Formula, Space group, System, Method, Remark, Result, measured
Ti-Ni-Al compound TiNiAl₄, Amm2, -, SevenNet-l3i5 (machine-learned potential), -, bulk modulus 120 GPa, -
sodium lutetium oxide (NaLuO₂), P6₃/mmc, -1% [11̄00] uniaxial strain, r²SCAN, without LO-TO splitting, highest zone-center phonon frequency 523 cm⁻¹, -
Mg-Pd-In compound Mg₂Pd₃In, R3̄m, -, r²SCAN+D3(BJ)-ATM, -, volume 17.9 Å³ per atom, -
M'-yttrium tantalate, -, -, r²SCAN+SOC, -, volume 12.3 Å³ per atom, volume = 12.25 Å³/atom (diffraction)
rutile tin dioxide, P4₂/mnm, -4.5% [110] uniaxial strain, HSE06, -, calculated smallest direct gap 3.062 eV, SnO2 (P42/mnm): band gap = 3.6 eV (n-type)
Ba-Sr-Zn compound BaSrZn₄, P6/mmm, -, SCAN, -, calculated band gap 0.00 eV, -
Sn3Pt2S8Se2, P3m1, -1.5% uniaxial strain along [11-20], r²SCAN+rVV10+SOC, -, "energy relative to the unstrained cell 2.147 meV/atom; uniaxial stress, positive in tension -2.104 GPa", -
Ca3PtO4, I4/mmm, -, HSE06, -, calculated band gap 3.28 eV, -